orthorhombic Co2C (Pnnm): calculated and measured properties

Density
- experiment: 7.76 g/cm³
- experiment: 7.651 g/cm³ (X-ray)
- calculated, GGA-PBE: 7.66 g/cm³

Volume
- experiment: 9.38 Å³/atom (diffraction)
- calculated, GGA-PBE: 9.39 Å³/atom

Formation energy
- experiment: 16.8 kJ/mol, or 0.058 eV/atom (formation enthalpy, 298 K)
- experiment: 16.7 kJ/mol, or 0.0577 eV/atom (formation enthalpy, 298 K)
- calculated, GGA-PBE: 0.197 eV/atom